Au$_{2}$InBi$_{2}$Sb (space group P$\bar{4}$m2) by OFR2 -> mean atomic volume 26.5 Å3/atom
ZrTaV$_{2}$Ge$_{2}$ (space group P4mm) by GGA-PBEsol -> mean atomic volume 15.6 Å3/atom
NaAgHgGeSSe3 (space group P1), -2% biaxial strain in the (010) plane by PET-OMat-S (machine-learned potential) -> mean atomic volume 27.1 Å3/atom
MoAl$_{2}$ (space group Cmcm) by GGA-PBEsol -> mean atomic volume 14.9 Å3/atom
ZnCo3Al2 (space group P4/mmm) by r²SCAN -> mean atomic volume 11.3 Å3/atom
LiSr$_{2}$NTe (space group P4/mmm) by r2SCAN-L -> mean atomic volume 23.6 Å3/atom
V2GaC (space group P63/mmc) by r²SCAN -> mean atomic volume 11.8 Å3/atom
Nb$_{2}$CuAl$_{3}$ (space group R$\bar{3}$m) by PET-OMat-S (machine-learned potential) -> mean atomic volume 15.3 Å3/atom
InGeTe$_{2}$ (space group R$\bar{3}$m), +1.5% (0001) biaxial strain by rev-vdW-DF2 -> mean atomic volume 29.9 Å3/atom
ScBiO$_{4}$ (space group P2/c) by MACE-MPA-0 (machine-learned potential) -> mean atomic volume 13.3 Å3/atom
GaAl3Sb3As (space group Pmm2), -1.5% biaxial strain in the (100) plane by SevenNet-l3i5 (machine-learned potential) -> mean atomic volume 28.2 Å3/atom
LaTaO$_{4}$ (space group I4$_{1}$/a) by r²SCAN -> mean atomic volume 14.1 Å3/atom [lab value: LaTaO4 (Cmc21): volume = 13.72 Å³/atom (diffraction)]